Calculated properties

compound; symmetry; measured; theory; remark; calculated band gap [eV]
rock-salt RbCl; -; band gap 8.3 eV; G0W0 with spin-orbit coupling; -; 8.28
TaV2B6; P6/mmm; -; GGA-PBE; -; 0.00
BaZnAlF7; I4mm; -; HSE; -; 6.29
Ag2AlBS4; P2221; -; HSE; -; 3.11
ScNiB; Pnma; -; r²SCAN; -; 0.00
Bi2Ge2PoTe4; R3m; -; HSE; -; 0.58
LiMnFeF6; R3; -; HSE; -; 3.23
wurtzite InP; -; InP (P63mc): band gap 1.42 eV (nanostructure, 300 K, photoluminescence); HSE; -; 1.44
CoMnSe2; I-42d; -; HSE; -; 2.36
hexagonal perovskite RbCoCl3; -; -; r²SCAN+U; -; 3.01
Pr4S5F2; C2/m; -; HSE; 4f levels left out; 1.46
GaZrS2; P63/mmc; -; r²SCAN; -; 0.00